DFT results

Q: What does DFT (r2SCAN) give for the (105) facet of ZnY2Si3 [Imm2, orthorhombic]?
A: The surface energy is 1.1 J/m2.

Q: What does r2SCAN+DMFT at 600 K with a fixed double counting, paramagnetic give for Ti3CSb [Imma, orthorhombic] (double counting: fixed, bands: r2scan, kelvin: 600)?
A: The paramagnet's gap by DMFT is 0.0 eV, the mass enhancement by DMFT is 1.19, the electronic heat capacity coefficient γ by DMFT, per formula unit is 8.6 mJ/(mol K²), the paramagnet's largest lasting local moment along one axis by DMFT is 0.12 μB and the largest instantaneous local moment along one axis by DMFT is 1.59 μB.

Q: What does DFT (PBEsol) give for the (011) facet of GaAu [Pnma, orthorhombic]?
A: The work function is 4.4 eV.

Q: What does hybrid DFT (HSE06) give for Zn5Se4S [I-4]?
A: The computed band gap is 2.5 eV.
In experiments on ZnS0.2Se0.8 (P63mc), the band gap is 2.84 eV (nanostructure, UV-vis absorption edge).

Task: estimate the the RPA on formation and cohesion (on r2SCAN's orbitals) result for diplatinum silicide (Pt2Si) [I4/mmm, tetragonal].
Answer: cohesive energy by the RPA 5.87 eV per atom and formation energy by the RPA -0.663 eV per atom
Experiment gives it a formation enthalpy of -190 kJ/mol, or -0.64 eV/atom (298.15 K, calorimetry).

Task: estimate the DFT (r2SCAN) result for the (01-11) surface of Ti3NbAl2C2 [P3m1].
Answer: surface energy 2.3 J/m2

Q: What does r2SCAN+U give for VMg5O6 [C2/m, monoclinic]?
A: The largest atomic moment is 2.24 μB, the magnetisation is 0.00 T and the lead of parallel spins over the best other order is -4 meV per magnetic atom.

Task: estimate the rev-vdW-DF2 result for stibnite antimony trisulfide [Pnma, orthorhombic].
Answer: computed band gap 1.2 eV
As measured, it has a band gap of 1.7 eV (orthorhombic, 300 K).

Task: estimate the DFT (r2SCAN) result for InLa2O2 [I4/mmm, tetragonal].
Answer: formation energy -2.7 eV/atom

Task: estimate the HSE06+D3 result for CdCa2As2 [Cmc2_1, orthorhombic].
Answer: computed least direct gap 1.60 eV, density 4.79 g/cm³ and energy above competing phases -40 meV/atom
Experiment gives CdCa2As2 (Cmc21) a band gap of 1.0 eV (UV/vis absorption).

Q: What does DFT (r2SCAN) give for Zr5Pt3 [P63/mcm]?
A: The density is 10.87 g/cm³, the energy above competing phases is 17 meV/atom, the cohesive energy is 6.58 eV/atom and the states at Fermi level is 0.97 per eV per atom.

Q: What does DFT (r2SCAN) give for Co4Ga3Ge [Im-3m]?
A: The lead of the best altermagnetic order over the best other is -60.1 meV per magnetic atom.

Q: What does DFT (r2SCAN) give for V3MoO6 [R32]?
A: The density is 5.59 g/cm³, the energy above competing phases is 34 meV/atom and the cohesive energy is 6.10 eV/atom.

Q: What does the filling of voids (a learned potential's choice of filling) give for orthorhombic VYO3?
A: The Li atoms taken up per formula unit is 1.

Q: What does r2SCAN+rVV10 give for Th3LaN4 [Cmmm, orthorhombic]?
A: The bulk modulus is 175 GPa.

Task: estimate the rev-vdW-DF2 result for SnPbTe2 [R-3m, rhombohedral].
Answer: magnetic moment 0.0 μB/atom